Calculated properties

With r²SCAN, we obtain for ZnIrF7 (P-1, no. 2) a volume of 15.4 Å³/atom.
Experiment gives SnSe (Fm-3m) a volume of 27.27 Å³/atom (diffraction). Calculations on beta-SnSe (Cmcm) with r²SCAN yield a volume of 27.4 Å³/atom.
As measured, BaMnF4 (Cmc21) has a volume of 16.13 Å³/atom (296 K, diffraction). Calculations on BaMnF4 (Cmc21) with PBE yield a volume of 16.5 Å³/atom.
Calculations on TaWRe (P4mm) with r²SCAN yield a volume of 16.1 Å³/atom.